Computed values

According to PBEsol+DMFT, Ru2YLuSi2 (P4mm) has a largest long-lived d-shell local moment in the paramagnetic state of 0.076 μ_B, a max. instantaneous d moment of 1.423 μ_B and a quasiparticle mass renormalization of 1.044. According to r2SCAN+SOC, Hf2CSn MAX phase (P63/mmc) (+4.5% shear strain between [1-100] and [0001]) has a computed E_g of 0.00 eV. According to HSEsol+SOC, chalcopyrite ZnGeP2 (I-42d) (+1% biaxial strain in the (110) plane) has a computed minimum direct energy gap of 1.944 eV, a strain energy E_s of 2.349 meV per atom and a mean biaxial stress (tension positive) of 1.898 GPa. As measured, unstrained ZnGeP2 (chalcopyrite, I-42d) has a smallest direct gap of 2.34 eV (298 K, at Gamma). According to HSE06 hybrid DFT, Li7RbO4 (P-43m) has a ΔE_f of -1.47 eV/atom. At the r2SCAN meta-GGA level, Hg6S2Te3Se (P1) shows a maximum zone-centre vibrational frequency of the computational cell of 250.8 1/cm and an enthalpy of mixing ΔH_mix from the Cmc21 end members Hg3SSe2 and Hg3STe2 of 3.147 meV per atom. According to RPA@r2SCAN, PtRh2LaB (P4/mmm) (remark: doubtful: it includes the strain energy of another functional's geometry) has a ΔE_f of -0.72 eV/atom. According to rVV10, 1T-NbTe2 (P-3m1) (at 1 GPa) has a volume of 27.2 Å^3/atom. When NbTe2 (C2/m) at ambient pressure is measured, the volume is 26.20 Å³/atom (diffraction). According to r2SCAN meta-GGA, CdZnSSe (Pmm2) has a ΔE_f of -0.82 eV/atom. At the r2SCAN meta-GGA level, Cu2MgSiTe3Se (Cm) shows an average distance from the Te site to its 4 nearest neighbors of 2.623 angstrom. According to SevenNet-l3i5 (machine-learned potential), L10 NiFe (P4/mmm) (+1% biaxial strain in the (110) plane) has a strain energy E_s of 1.023 meV per atom and a mean biaxial stress (tension positive) of 1.414 GPa. At the DFT-LDA level, Mo2TiTe6 (R-3) shows a density of states within about 0.2 eV of the Fermi energy of 0.536 states/eV per atom. According to SG4, Al2GaHf (P4/mmm) has a volume of 16.6 Å^3/atom.